Q: What does LDA give for NpSi₃ (neptunium silicide) (P4/mmm)?
A: The N(E) within ~0.4 eV of EF is 1.212 states/eV per atom and the maximum local spin moment is 1.906 Bohr magnetons.

Q: What does optB88-vdW give for Ge₃AsO₄F₃ (R3) (at a pressure of 8 GPa)?
A: The calculated energy gap is 3.36 eV.

Q: What does MACE-MPA-0 (machine-learned potential) give for the Ba-Nd-Pt compound BaNdPt₄ (F-43m)?
A: The arithmetic mean of the Voigt and Reuss shear moduli is 38.66 GPa, the Hill Young's modulus EH is 104.9 GPa, the elastic stiffness coefficient c11 is 161.6 GPa, the elastic stiffness coefficient c12 is 102.7 GPa, the elastic stiffness coefficient c44 is 46.39 GPa and the Poisson's ratio νH in the Hill approximation is 0.357.

Task: estimate the r2SCAN-L result for Ba₂Bi₂O₇ (barium bismuth oxide) (C2/m) ((010) biaxial strain, ε∥ = -3.6%, ε⊥ = 0).
Answer: calculated Eg (direct) 1.554 eV

Q: What does r2SCANh give for InGa3Al4As8 (C2)?
A: The calculated Eg (direct) is 1.744 eV.

Q: What does SevenNet-l3i5+D3(BJ) (machine-learned potential) give for Sc2InAl2N5 (P-1)?
A: The E_form is -1.26 eV/atom.

Task: estimate the PBEsol+SOC result for Cs₂NpCl₆ (cesium neptunium chloride) (Fm-3m).
Answer: maximum local spin moment 2.744 Bohr magnetons and maximum magnitude of the site-projected orbital moment 3.874 Bohr magnetons

Q: What does PBEsol give for InGaWO₆ (indium gallium tungsten oxide) (P-31c) (-1% uniaxial strain parallel to [0001])?
A: The V/N is 11.4 Å³ per atom.

Task: estimate the OFR2 result for Co₄In₃Sn₂Sb (cobalt indium tin antimonide) (P3m1).
Answer: E_form 0.05 eV/atom

Task: estimate the vdW-DF3-opt2 result for ordered Mg₀.₂₅Cd₀.₅Hg₀.₂₅S (I-42m).
Answer: E_form -0.80 eV/atom

Task: estimate the HSE06 result for AgMnTiS₄ (silver manganese titanium sulfide) (Imma) (+1.5% (001) biaxial strain).
Answer: total magnetic moment per atom 0.00 μB/atom

Q: What does PET-OMAD-S (machine-learned potential) give for KAuH2S2 (Pm)?
A: The lowest zone-centre optic mode frequency (negative when imaginary) is 23.43 1/cm.

Task: estimate the mBEEF result for ordered Hf₀.₅ZrTi₀.₅N (Amm2).
Answer: V/N 14.8 Å³ per atom

Task: estimate the r2SCAN result for ordered CuGaSi₀.₅Ge₀.₅Se₄ (C2).
Answer: E_form -0.51 eV/atom

Task: estimate the r2SCAN result for La₆Al₂O (lanthanum aluminum oxide) (Fm-3m) (remark: without LO-TO splitting).
Answer: maximum zone-center phonon frequency (no LO-TO splitting) 272 1/cm

Q: What does r2SCAN give for TiV₃C₃ (titanium vanadium carbide) (R3m) (-3% (0001) biaxial strain)?
A: The a is 2.881 angstrom, the length of lattice vector c is 28.75 angstrom, the mass per unit volume is 5.706 g/cm^3, the mean distance to the closest neighbouring atom is 2.030 angstrom, the shortest V–neighbor distance in the first coordination shell is 1.972 angstrom and the maximum first-shell bond length around vanadium is 2.082 angstrom.

Task: estimate the r2SCAN+rVV10 result for C₁₅Bi₂O₁₅W₃ (P-1).
Answer: V/N 16.7 Å³ per atom
Measurements on C15Bi2O15W3 (P-1) find a volume of 17.61 Å³/atom (diffraction).

Q: What does r2SCAN give for ordered CrCo₂Sn₀.₇₅Si₀.₂₅ (R-3m)?
A: The V/N is 12.6 Å³ per atom.

Task: estimate the HSE06 result for wurtzite CdS (P63mc) (started as wurtzite).
Answer: calculated Eg (direct) 2.285 eV
Experiment gives CdS (P63mc) a band gap of 2.4 eV (greenockite).

Q: What does SCAN give for Ti₆Tl₂O (titanium thallium oxide) (Fm-3m)?
A: The E_form is -0.78 eV/atom.

Task: estimate the r2SCAN+D3(BJ) result for SiP₂O₆F₂ (P-3) ((0001) biaxial strain, ε∥ = +1.5%, ε⊥ = 0).
Answer: calculated energy gap 7.22 eV

Task: estimate the PBEsol result for FeB₂ (iron boride) (Pmmn).
Answer: calculated energy gap 0.00 eV

Q: What does r2SCAN+SOC give for Ir₄N (iridium nitride) (Pm-3m)?
A: The N(E) within ~0.2 eV of EF is 1.268 states/eV per atom.

Q: What does HSE06 give for the Ta-Au compound TaAu₃ (Pmmn)?
A: The N(E) within ~0.4 eV of EF is 0.262 states/eV per atom, the arithmetic mean of the Voigt and Reuss shear moduli is 67.51 GPa, the Hill Young's modulus EH is 181.7 GPa, the Poisson's ratio νH in the Hill approximation is 0.346, the longitudinal wave velocity of the polycrystalline aggregate is 3.917 km/s and the shear sound speed (polycrystalline) is 1.902 km/s.

Q: What does r2SCAN give for Sn₂TiO₄ (tin titanium oxide) (P4₂/mbc) (-1.5% uniaxial strain parallel to [110])?
A: The a is 8.492 angstrom, the length of lattice vector c is 5.948 angstrom, the mass per unit volume is 5.409 g/cm^3, the mean distance to the closest neighbouring atom is 2.011 angstrom, the shortest Ti–neighbor distance in the first coordination shell is 1.961 angstrom and the maximum first-shell bond length around titanium is 1.989 angstrom.
When unstrained Sn2TiO4 (P42/mbc) is measured, a = 8.492, c = 5.923 Å (X-ray diffraction).

Q: What does HSE06 give for β-Y₂NCl₃?
A: The calculated energy gap is 3.11 eV.

Q: What does SOGGA11 give for ordered Hg₀.₄Cd₀.₆Se₀.₈Te₀.₂ (Imm2) (+2% (100) biaxial strain)?
A: The V/N is 34.2 Å³ per atom.

Task: estimate the PET-OMAD-S (machine-learned potential) result for GaB4AsSb4 (Cm) (-1.2% biaxial strain in the (001) plane).
Answer: strain energy per atom 3.131 meV per atom and ⟨σ∥⟩ (tension positive) -2.255 GPa

Task: estimate the r2SCAN result for chalcopyrite AgAlSe₂ (I-42d) (+0.8% uniaxial strain parallel to [110]).
Answer: V/N 24.6 Å³ per atom
Measurements on unstrained AgAlSe2 (I-42d) find a volume of 23.83 Å³/atom (diffraction).

Task: estimate the AM05 result for CuZnAlSe₃ (copper zinc aluminum selenide) (Cm).
Answer: electron effective mass 0.11 m_0

Q: What does r2SCAN give for Ni₉ZnSb₂ (nickel zinc antimonide) (I4/mmm) (I4/mmm ordering, 56% unlike pairs)?
A: The E_form is -0.11 eV/atom.

Q: What does B3LYP give for PdSe₆Br₂ (P-1)?
A: The calculated energy gap is 1.84 eV.